{"formula": "rhombohedral GeTeF₆", "sg": "R-3", "case": "under 10 GPa pressure", "xc": "mTASK", "calculated band gap [eV]": 3.15}
{"formula": "trigonal Cs₃RbNa₂BiAs", "sg": "P3m1", "xc": "HSE06", "calculated lowest direct bandgap [eV]": 0.545}
{"formula": "tetragonal Sr₂CaRuO₆", "sg": "I4/m", "case": "(001) biaxial strain, ε = -2.4%", "xc": "HSE06", "maximum atom-resolved spin moment [Bohr magnetons]": 1.170, "E_strained − E_unstrained [meV/atom]": 11.58, "direction-averaged in-plane stress σ_ip (positive for tension) [GPa]": -5.955}
{"formula": "Ni8Mg", "sg": "I4/mmm", "xc": "PBEsol", "D(E) averaged from about 0.2 eV below to about 0.2 eV above E_F [states/eV per atom]": 1.555, "near-E_F spin polarization [%]": -70.35, "G_H [GPa]": 91.34, "Hill Young's modulus E_H [GPa]": 235.8, "elastic stiffness c11 [GPa]": 332.2, "elastic stiffness c12 [GPa]": 77.69}
{"formula": "triclinic Co₃RuNi₄Si₄", "sg": "P-1", "case": "(100) biaxial strain, ε = -2%", "xc": "r2SCAN", "cell volume per atom [Å^3/atom]": 10.7}
{"formula": "tetragonal Cs₂Cd₂AsBi", "sg": "P4mm", "xc": "TM", "enthalpy of formation [eV/atom]": -0.37}
{"formula": "orthorhombic LaSeCl", "sg": "Pmmn", "xc": "r2SCAN+D3(BJ)", "cell volume per atom [Å^3/atom]": 29.3}
{"formula": "Cs2IrF5", "sg": "P4/mmm", "xc": "r2SCAN+rVV10", "enthalpy of formation [eV/atom]": -2.37}
{"formula": "monoclinic Ti₅Pt₃Ni₂Ge₅", "sg": "C2", "case": "under 10 GPa pressure", "xc": "HSE06", "calculated lowest direct bandgap [eV]": 1.306}
{"formula": "trigonal Ca₂YO₃", "sg": "P-3m1", "xc": "HSE06", "K_0 [GPa]": 130}
{"formula": "triclinic Ag₂SnGeSi₂P₆", "sg": "P1", "case": "P1 atomic arrangement with 43% mixed pairs", "xc": "r2SCAN-L", "calculated band gap [eV]": 0.00}
{"formula": "monoclinic MgCdZn₄P₄", "sg": "C2/m", "xc": "MACE-MPA-0 (machine-learned potential)", "enthalpy of formation [eV/atom]": -0.23}
{"formula": "rhombohedral YIn₅AlN₇", "sg": "R3m", "xc": "SevenNet-l3i5 (machine-learned potential)", "remark": "without LO-TO splitting", "ω_max(Γ) [cm^-1]": 611}
{"formula": "Cu4Zn3", "sg": "Immm", "xc": "r2SCAN", "cell volume per atom [Å^3/atom]": 12.3}
{"formula": "tetragonal TaPd", "sg": "P4/nmm", "case": "+1% [100] uniaxial strain", "xc": "LDA", "calculated band gap [eV]": 0.00}
{"formula": "orthorhombic LaRuRhPt₃", "sg": "Imma", "xc": "r2SCAN", "crystal density [g cm⁻³]": 14.18, "avg. NN distance r_NN [Å]": 2.725, "unit cell dimension a [Å]": 8.713, "unit-cell edge length b [Å]": 9.472, "lattice constant c [Å]": 5.269, "⟨d⟩ from the Ru site to its 8 NNs [Å]": 2.656}
{"formula": "Pb4SnS5", "sg": "R-3m", "case": "+2.25% shear strain between [11-20] and [1-100]", "xc": "r2SCAN", "calculated band gap [eV]": 0.30, "expt.": "unstrained Pb0.8Sn0.2S (alloy, Pnma): band gap = 1.22 eV (295 K, diffuse reflectance)"}
{"formula": "orthorhombic GeSiC", "sg": "Ima2", "case": "under 9 GPa pressure", "xc": "r2SCAN", "unit cell dimension a [Å]": 2.567, "unit-cell edge length b [Å]": 5.081, "lattice constant c [Å]": 11.66, "crystal density [g cm⁻³]": 4.922, "avg. NN distance r_NN [Å]": 1.836, "shortest bond length from Si to its first coordination sphere [Å]": 1.893}
{"formula": "MnNi2", "sg": "Immm", "xc": "PBEsol", "remark": "not the ground state; doubtful", "net spin moment [μB per atom]": 0.69}
{"formula": "hexagonal BP", "sg": "P6₃/mmc", "case": "(0001) biaxial strain, ε = -0.75%", "xc": "LDA", "m_e* [m0]": 0.42, "expt.": "unstrained BP (zincblende, F-43m): electron mass = 0.67 m_e (300 K)"}
{"formula": "monoclinic Ru₃CoCu₆Al₂", "sg": "Cm", "case": "+1.5% [010] uniaxial strain", "xc": "HSE06", "net spin moment [μB per atom]": 0.33}
{"formula": "monoclinic Pb₃Zn₃S₂Se₄", "sg": "Cm", "xc": "MACE-MPA-0 (machine-learned potential)", "K_0 [GPa]": 30}
{"formula": "tetragonal MnPt₄Pd₃", "sg": "I4/mmm", "xc": "revTPSS", "net spin moment [μB per atom]": 0.61}
{"formula": "HgZn4S5", "sg": "I-4", "xc": "optB88-vdW", "m_e* [m0]": 0.14}
{"formula": "monoclinic Hf₂TiS₆", "sg": "C2/m", "case": "lattice parameters set to Hf₂TiSe₆ values", "xc": "r2SCAN+D3(BJ)", "avg. NN distance r_NN [Å]": 2.506, "⟨d⟩ from the S site to its 3 NNs [Å]": 2.532}
{"formula": "rhombohedral GdNiO₂", "sg": "R-3m", "xc": "HSE06", "maximum atom-resolved spin moment [Bohr magnetons]": 6.843}
{"formula": "trigonal Eu₂H₃F", "sg": "P-3m1", "xc": "PBEsol", "elastic stiffness c13 [GPa]": 35.70, "elastic stiffness c33 [GPa]": 70.18, "elastic stiffness c44 [GPa]": 31.94, "maximum atom-resolved spin moment [Bohr magnetons]": 6.610, "ν_H": 0.290, "longitudinal wave speed c_L in a polycrystal [km/s]": 3.618}
{"formula": "monoclinic SnGe₅", "sg": "P2₁/m", "xc": "GFN1-xTB (tight binding)", "cell volume per atom [Å^3/atom]": 25.5}
{"formula": "tetragonal CaTiO₃ perovskite", "case": "-1.5% [110] uniaxial strain", "xc": "HSE06", "frequency of the lowest Γ-point optical mode (negative values denote imaginary frequencies) [cm^-1]": -100.7}
{"formula": "tetragonal Cd₅OS₄", "sg": "I-4m2", "xc": "MACE-MPA-0 (machine-learned potential)", "enthalpy of formation [eV/atom]": -0.72}
{"formula": "monoclinic GeAsS₃", "sg": "C2/m", "case": "lattice parameters set to SiAsS₃ values", "xc": "evGW0@r2SCAN", "calculated band gap [eV]": 2.24}
{"formula": "orthorhombic CoPtPd₂", "sg": "Pmm2", "xc": "r2SCAN", "cell volume per atom [Å^3/atom]": 14.2}